## cubic Pt₂TiZn [No. 225]
PBE results
calculated band gap Eg: 0.0 eV

## monoclinic Sc₂YN₃ [No. 12], (100) in-plane biaxial strain of +2%
r2SCAN results
calculated band gap Eg: 0.4 eV

## MoSe₂ (molybdenum diselenide), two-dimensional structure
HSE06 results
calculated band gap Eg: 1.9 eV

## ordered MoS₁.₅Se₀.₅, two-dimensional structure, +1% equibiaxial in-plane strain
GFN1-xTB (tight binding) results
calculated band gap Eg: 1.1 eV

## Sn4SeSTe2 [P2/m], on the lattice of Pb4SeSTe2
r2SCAN results
calculated band gap Eg: 0.0 eV

## Ge2N2O [Cmc21]
GW (G0W0@PBE) results
calculated band gap Eg: 4.6 eV

## 21R-silicon carbide, (101̄0) in-plane biaxial strain of +1.6%
PBEsol results
calculated band gap Eg: 1.5 eV
experiment: unstrained SiC (21R, R3m): band gap 2.86 eV (exciton energy gap, at 4.2 or 6 K)

## LiFeP [P4/nmm], +4.5% uniaxial strain along [110]
LDA (VWN) results
calculated band gap Eg: 0.0 eV

## trigonal GaCu₂ScO₄ [No. 164], constrained to the ScCu₂InO₄ lattice
GW (G0W0@PBE) results
calculated band gap Eg: 1.6 eV

## rhombohedral Mo₆W [No. 148]
PBE results
calculated band gap Eg: 0.0 eV

## CdSnSSe, two-dimensional structure
WC results
calculated band gap Eg: 0.6 eV

## trigonal Ga₂InScO₆ [No. 156]
GW (G0W0@PBE) results
calculated band gap Eg: 3.3 eV

## monoclinic ordered WS₁.₅Se₀.₅ [No. 8], uniaxial strain ∥ [010]: -0.5%
HSE06@PBE results
calculated band gap Eg: 1.3 eV

## rhombohedral ordered In₀.₂₅Ga₀.₇₅P [No. 160], under biaxial strain of +3% in the (0001) plane, other dimensions fixed
PBEsol results
calculated band gap Eg: 0.7 eV

## orthorhombic Al₂B₂N₃As [No. 25], pressure: 4 GPa
PBEsol results
calculated band gap Eg: 0.6 eV

## AlH2F [P4/mmm]
HSE03 results
calculated band gap Eg: 3.3 eV

## orthorhombic Ga₂InYN₄ [No. 47]
revTPSS results
calculated band gap Eg: 0.0 eV

## trigonal Al₃NSb₂ [No. 156]
PBEsol results
calculated band gap Eg: 0.0 eV

## monoclinic Sn₆Ge₅Si [No. 8]
r2SCAN+SOC results
calculated band gap Eg: 0.0 eV

## trigonal ordered In₀.₂₅Al₀.₇₅N [No. 156], pressure: 6 GPa
HSE06 results
calculated band gap Eg: 2.6 eV

## TiS [Pnma], on the lattice of TiSe
PBEsol results
calculated band gap Eg: 0.0 eV

## tetragonal RuFe [No. 123], uniaxial strain ∥ [100]: +0.5%
PW91+SOC results
remark: doubtful
calculated band gap Eg: 0.0 eV

## HfZr3S8 [Pm]
HSE06@PBE results
calculated band gap Eg: 2.0 eV

## ordered BiScSe₀.₅Te₂.₅, two-dimensional structure
HSE03 results
calculated band gap Eg: 1.5 eV

## rhombohedral ordered InP₀.₄As₀.₆ [No. 160]
PBE results
calculated band gap Eg: 0.0 eV
experiment: InP0.4As0.6 (alloy, F-43m): band gap 0.79 eV (film, 77 K, photoluminescence)

## rock-salt PbTe [Fm-3m]
GW (G0W0@PBE) results
calculated band gap Eg: 1.1 eV
experiment: band gap 0.31 eV (direct)

## defect chalcopyrite mercury gallium selenide [No. 82], uniaxial strain ∥ [001]: +1.5%
GW (G0W0@PBE) results
calculated band gap Eg: 1.8 eV
experiment: unstrained HgGa2Se4 (defect chalcopyrite, I-4): band gap 1.95 eV (298 K)

## orthorhombic CdCaAsI [No. 25]
HSE06@PBE results
calculated band gap Eg: 1.7 eV

## Mo₂TiS₆, two-dimensional structure, constrained to the TiSn₂S₆ lattice
PW91 results
calculated band gap Eg: 0.0 eV

## tetragonal ordered Ge₀.₅Si₂.₅N₄ [No. 82], uniaxial strain ∥ [110]: -3%
revPBE results
calculated band gap Eg: 3.7 eV

## In2PAs [F-43m], -1.6% biaxial strain in the (001) plane
PBEsol results
remark: doubtful: the gap is so narrow that the bands may be crossed or inverted
calculated band gap Eg: 0.1 eV

## BaSrTi2O6 [Pmm2], +1% biaxial strain in the (100) plane
PBEsol results
calculated band gap Eg: 1.8 eV
experiment: Ba0.5Sr0.5TiO3 (alloy, Pm-3m): optical gap 3.96 eV (film)